Computed values

[PET-OMat-S (machine-learned potential)] SnPbK2As2 (P3m1): enthalpy of formation = -0.36 eV per atom
[DFT (PBEsol)] chalcopyrite AlCuSe2 (I-42d) (remark: doubtful): direction-averaged optical dielectric constant = 8.362, mean long-wavelength refractive index = 2.892; vs experiment: electronic permittivity 6.3 (298 K, from refractive index squared), refractive index 2.6 (chalcopyrite)
[HISS] SnCdCu2SSe3 (Cm), +3% [010] uniaxial strain, lateral dimensions fixed: calculated lowest direct bandgap = 1.231 eV, strain energy Es = 6.829 meV/atom, tension-positive uniaxial stress = 3.042 GPa
[BLYP] Cd6Si2N (Fm-3m): near-Fermi-level density of states (DOS, window half-width ≈ 0.2 eV) = 0.370 states/eV per atom
[HSE06 hybrid DFT] NbAs2 (C2/m), biaxially strained by +0.5% in the (001) plane: calculated VBM–CBM gap = 0.00 eV; vs experiment: unstrained NbAs2 (C2/m): band gap 0 eV (a metal, no gap)
[SCAN+rVV10] AlBN2 (Pmn2_1): mean atomic volume = 8.0 A^3/atom
[r2SCAN meta-GGA] Zn2Ag4La (I4/mmm), lattice parameters set to LaAg4Al2 values: mean nearest-neighbour distance = 2.785 angstrom, Zn-site bond length averaged over the 10 nearest neighbours = 2.855 angstrom
[DFT (PBEsol)] ScAgCuZn (F-43m): mean atomic volume = 15.6 A^3/atom
[DFT (PBEsol)] LaInSe3 (Pnma), on the lattice of LaLuSe3 (remark: doubtful): static εr = 30.1
[HSE06 hybrid DFT] SrMg2BiSb (Cmcm): average bond length from Sb to its 4 closest atoms = 2.872 angstrom
[BLYP] AlGa3Sb3N (Pmm2): near-Fermi-level density of states (DOS, window half-width ≈ 0.4 eV) = 0.140 states/eV per atom
[mTASK] ordered Hg0.25Mg0.75Se0.75Te0.25 (P3m1): direction-averaged hole mass mh (harmonic mean) = 0.339 m_0
[rMS-RPBEl] ordered In0.5Ga0.5P0.25As0.75 (P3m1), under 4 GPa pressure: mean atomic volume = 24.1 A^3/atom
[CHGNet 0.3.0 (machine-learned potential)] ordered RbIBr0.5Cl0.5 (Cm) (remark: doubtful: it relaxed to a cell whose proportions differ from the given one's by over 8%): mean atomic volume = 41.8 A^3/atom
[HSE06 hybrid DFT] InSc2Ag (Pmmm): enthalpy of formation = -0.42 eV per atom
[DFT (PBEsol)] LuK3BrCl5 (P1), lattice parameters set to Rb3LuBrCl5 values (remark: without LO-TO splitting): highest Γ-point phonon frequency = 250 1/cm